[DFT (PBEsol)] Rb4GaTaF12 [P-3m1] (remark: doubtful: the result may have an error that comes from the set-up or the analysis): harmonic mean of the directional hole effective masses = 7.008 m₀
[PET-OMAD-S (machine-learned potential)] hexagonal MoP [P63/mmc], ε_[1-100] = -3%, uniaxial: E_strain = 8.890 meV/atom, uniaxial normal stress (compression negative) = -6.879 GPa
[SevenNet-0 (machine-learned potential)] Cr2VAs2I2 [C2/m], -1% biaxial strain in the (001) plane: volume = 22.9 Å³ per atom
[DFT (PBEsol)] CaMg4Y [F-43m]: N(E) within ~0.2 eV of EF = 0.703 states/eV per atom
[PBE+D3(BJ)] hexagonal NbWO4 [P-6m2], +1.5% biaxial strain in (0001), no Poisson relaxation: mean nearest-neighbour distance = 2.073 Å, minimum first-shell distance around W = 2.077 Å, longest W–neighbour distance in the first coordination sphere = 2.077 Å
[DFT (PBE)] orthorhombic ordered Ge0.5Si0.5O2 [Imm2]: formation enthalpy = -2.03 eV atom⁻¹
[DFT (PBEsol)] chalcopyrite ZnSiAs2 [I-42d], -3% biaxial strain in the (100) plane: harmonic mean of the directional hole effective masses = 0.153 m₀, E_strain = 16.54 meV/atom
[r2SCAN meta-GGA] MnFe2Ga3O9 [Cmcm]: net magnetization = 0.00 Bohr magnetons per atom
[MACE-MPA-0 (machine-learned potential)] SrTi2ZrO6 [P4/mmm]: volume = 11.8 Å³ per atom
[DFT (PBEsol)] hexagonal LuTe [P63/mmc]: formation enthalpy = -1.15 eV atom⁻¹
[DFT (PBE)] Co4HfZrSi4 [Cmmm]: longest Zr–neighbour distance in the first coordination sphere = 3.056 Å
[HSE06@PBE] trigonal GeBi4Te7 [P-3m1], under an applied pressure of 2 GPa (remark: doubtful: the step to a band edge, which was taken from another method's bands, may not hold here): calculated minimum direct band gap = 0.545 eV [experiment: GeBi4Te7 (P-3m1) at ambient pressure: band gap 0.21 eV (electrical resistivity)]
[DFT-LDA] cubic ZrSe2 [Fm-3m] (remark: doubtful): N(E) within ~0.2 eV of EF = 0.534 states/eV per atom
[MACE-MPA-0 (machine-learned potential)] wurtzite ZnO [P63mc] (remark: without LO-TO splitting): highest optical phonon frequency at Γ = 504 cm-1 [experiment: highest zone-centre phonon 551.7 cm⁻¹ (single crystal, 10 K, inelastic neutron scattering)]
[PBE+D3(BJ)] WMo2ReS8 [Pmm2], +1.5% uniaxial strain along [001]: unit-cell edge length a = 3.127 Å, lattice constant b = 12.04 Å, length of lattice vector c = 5.538 Å, density = 6.516 g/cc, mean nearest-neighbour distance = 2.395 Å, minimum first-shell distance around S = 2.376 Å
[r2SCAN+rVV10] monoclinic MgCl2 [C2/m], cell parameters taken from CoCl2: ω_max(Γ) of the simulation cell = 383.6 cm-1